TaTi₃Si₈ (space group C222, no. 21) | r2SCAN meta-GGA | atomic volume: 14.1 Å^3/atom
KPt₂As₂ (space group I4/mmm, no. 139) | HSE06 hybrid DFT | atomic volume: 23.6 Å^3/atom
MoAu₂ (space group Fd3̄m, no. 227) | PET-OMat-S (machine-learned potential) | atomic volume: 18.0 Å^3/atom
Sr₂CaO₃ (space group P3̄m1, no. 164), ε_biax = -1% in the (0001) plane | PET-OMat-S (machine-learned potential) | atomic volume: 16.2 Å^3/atom
TlAsF₆ (space group R3̄, no. 148) | PET-MAD-S 1.6 (machine-learned potential) | atomic volume: 15.2 Å^3/atom
NbRhCo₄ (space group F4̄3m, no. 216) | PET-OMat-S (machine-learned potential) | atomic volume: 12.4 Å^3/atom
ordered CdS₀.₄Se₀.₆ (space group R3m, no. 160), ε_biax = -0.5% in the (0001) plane | Stillinger-Weber (force field) | atomic volume: 26.3 Å^3/atom
TlScF₆ (space group R3̄, no. 148) | MACE-MPA-0 (machine-learned potential) (remark: doubtful) | atomic volume: 18.9 Å^3/atom
NaLi₂O₉ (space group Imm2, no. 44) | r2SCAN meta-GGA | atomic volume: 10.4 Å^3/atom
Ti3Ru (space group Immm) | optB88-vdW | atomic volume: 15.7 Å^3/atom
wurtzite BeO (space group P6₃mc, no. 186) | DFT (PBEsol) | atomic volume: 6.9 Å^3/atom [expt.: volume 6.90 Å³/atom (diffraction)]
NbRu₃ (space group P6₃/mmc, no. 194) | HSE06 hybrid DFT | atomic volume: 14.3 Å^3/atom
TiPS (space group P4/nmm) | DFT (PBEsol) | atomic volume: 14.3 Å^3/atom
Mg₂AuAg (space group Fm3̄m, no. 225) | r2SCAN-L | atomic volume: 17.8 Å^3/atom
BaCa3Se4 (space group P4/mmm), at 6 GPa | AM05 | atomic volume: 25.9 Å^3/atom
K₂OsO₂Br₂Cl₂ (space group Fmmm, no. 69) | r2SCAN meta-GGA | atomic volume: 25.4 Å^3/atom
ordered Cs₀.₅K₀.₅NaTe (space group P3̄m1, no. 164) | TM | atomic volume: 36.5 Å^3/atom
InAl₃AsBi₃ (space group R3m, no. 160) | rev-vdW-DF2 | atomic volume: 32.2 Å^3/atom
Mg2Sn2SSe3 (space group Pmm2) | MACE-MPA-0 (machine-learned potential) | atomic volume: 24.1 Å^3/atom
Ge₂N₂O (space group Cmc2₁, no. 36), ε_biax = +1.6% in the (001) plane | DFT (PBEsol) | atomic volume: 14.3 Å^3/atom [expt.: unstrained Ge2N2O (Cmc21): volume 13.68 Å³/atom (diffraction)]
Ba₂Sn₃O₈ (space group C2/m, no. 12), ε_biax = -0.75% in the (001) plane | r2SCAN meta-GGA | atomic volume: 16.1 Å^3/atom
ReNbB₂ (space group Amm2, no. 38) | AM05 | atomic volume: 10.4 Å^3/atom
Cu₃C (space group P6₃22, no. 182) | vdW-DF-C09 | atomic volume: 10.7 Å^3/atom
MnGa₄ (space group Im3̄m, no. 229), at 8 gigapascals | rSCAN | atomic volume: 16.0 Å^3/atom